When WMo3Se3Te5 (P3m1) (under biaxial strain of -3% in the (0001) plane) is calculated with HSE03, the computed energy gap is 0.54 eV.
When RhCo7 (P-6m2) is calculated with DFT (PBEsol), the polycrystalline transverse sound velocity is 3.478 km/s and the Debye temperature (elastic) is 521.1 K.
When GaAl3BN5 (Cm) is calculated with hybrid DFT (HSE06), the mean atomic volume is 9.6 Å^3/atom.
When ordered Ta0.5Nb0.5Rh3 (P4/mmm) is calculated with MS1, the enthalpy of formation is -0.64 eV per atom.
We ran DFT (r2SCAN) on PdCu2Al3 (P4/mmm) and found that its mean atomic volume is 13.4 Å^3/atom.
When Ag4CuAuBi2Te8 (I-4m2) is calculated with MS-B86bl, the average DOS within approximately ±0.4 eV of the Fermi level is 0.580 states/eV per atom.
When HgTe (F-43m) is measured, the volume is 33.70 Å³/atom (diffraction). When HgTe (P6_422) is calculated with PBEsol+D3(BJ), the mean atomic volume is 29.4 Å^3/atom.
When Au3Cu7 (C2/m) (+2.4% strain applied along the [100] axis) is calculated with DFT (r2SCAN), the average DOS within approximately ±0.2 eV of the Fermi level is 0.274 states/eV per atom, the ΔE vs. the undeformed cell is 2.837 meV per atom and the applied uniaxial stress (σ > 0 for tension) is 2.531 GPa.
We ran WC on Li3VO4 (I-42m) (remark: doubtful) and found that its electron effective mass is 4.42 m0.
Experiment gives unstrained Fe3Pt (ordered fcc, Pm-3m) an ordered moment of 2.7 μB (for Fe). When L12-ordered Fe3Pt (+1.5% strain applied along the [110] axis) is calculated with DFT (PBEsol), the ⟨vF⟩ is 3.182 10⁵ m/s, the DOS spin polarization near EF is -49.02 %, the maximum atom-resolved spin moment is 2.705 μ_B, the ΔE vs. the undeformed cell is 1.094 meV per atom and the applied uniaxial stress (σ > 0 for tension) is 1.755 GPa.
When CH3N3O2S (P-1) (at 0.5 GPa) is calculated with DFT (LDA), the computed direct band gap is 4.114 eV.
When V2MoSe6 (P-1) is calculated with r²SCAN+rVV10, the mean atomic volume is 20.4 Å^3/atom.